First-principles data

r2SCAN+DMFT at 600 K with a fixed double counting, paramagnetic gives perovskite ScVO3 (double counting: fixed, bands: r2scan, kelvin: 600) a largest long-time local moment (z component, paramagnetic DMFT) of 1.91 μ_B and a largest equal-time local moment ⟨m_z²⟩^(1/2) from dynamical mean-field theory (DMFT) of 2.14 μ_B.

r2SCAN+rVV10 predicts that Li2BeI4(101) (I-4) has a surface energy γ of 0.28 J m-2.

r2SCAN meta-GGA predicts that hexagonal ScRuSi(10-10) has a surface energy γ of 2.32 J m-2.

r2SCAN meta-GGA gives YCo3(010) (Cmcm) a surface energy γ of 1.55 J m-2.

AFQMC on cohesion (with the RPA's size correction) gives BaMg2O3 (Cmc21) a cohesive energy from auxiliary-field quantum Monte Carlo of 5.069 eV atom⁻¹ and a relative correlation contribution to the cohesive energy of 33 %.

Experiment gives LiCrO2 (R-3m) a bulk modulus of 161 GPa (powder, 300 K, synchrotron X-ray diffraction in a diamond anvil cell with neon). HSE06 hybrid DFT gives layered lithium chromite a HSE06 Young's modulus of 213 GPa, a shear modulus calculated with the HSE06 hybrid functional of 85 GPa, a bulk modulus calculated with the HSE06 hybrid functional of 141 GPa and a specific stiffness (E/ρ) of 49.0 GPa cm³/g.

r2SCAN meta-GGA gives Hf6Co8Be15 (Fm-3m) a G of 68 GPa and an E of 177 GPa.

r2SCAN+rVV10 predicts that BaLaAgS3 (Pnma) has an E_f of -1.96 eV atom⁻¹.

r2SCAN+Gutzwiller predicts that Fe3GaGe2 (P6/mmm) has a mass enhancement in the Gutzwiller approximation of 1.25, a T-linear electronic heat capacity coefficient per formula unit within the Gutzwiller approximation (GA) of 49.5 mJ/(mol K²) and a Gutzwiller rms local moment √⟨m_z²⟩ at the most magnetic site of 1.68 μ_B.

r2SCAN meta-GGA predicts that PbZn2F6 (P-31m) has an E_f of -2.57 eV atom⁻¹.

r2SCAN meta-GGA gives LaPt2Ge2 (P4/nmm) (treated as non-magnetic) a ρ_calc of 11.50 g/cm^3, a crystal binding energy relative to isolated atoms of 5.64 eV atom⁻¹ and a N(E_F) of 0.53 per eV per atom.

HSE06 hybrid DFT gives Sr3Zr2O7 (I4/mmm) a computed band gap of 4.76 eV.